Simulation summary

According to r²SCAN, Au2GaAl3 [Pn-3m, no. 224] has a theoretical band gap of 0.00 eV.
Measurements on AgAlO2 (R-3m) find an optical gap of 3.6 eV (powder, diffuse reflectance). According to HSE06, α-AgAlO2 has a theoretical band gap of 2.81 eV.
At the DD-r2SCANH with spin-orbit coupling level, SeO2 [I4/m, no. 87] shows a theoretical band gap of 7.33 eV.
At the GW (G₀W₀@r2SCAN) level, CaBe2N2 [I4/mcm] shows a theoretical band gap of 4.35 eV.
According to HSE06, Na11LiNb4O15(O2) [Cm] has a theoretical band gap of 5.03 eV.
At the HSE06 level, Si9O2N6 [P2_1, no. 4] shows a theoretical band gap of 2.20 eV.
At the HSE06 level, Cu16Se3S5 [Pm, no. 6] shows a theoretical band gap of 0.59 eV.
At the DD-RSH-CAM with spin-orbit coupling level, W2TeSe3 [P-6m2, no. 187] shows a theoretical band gap of 0.91 eV.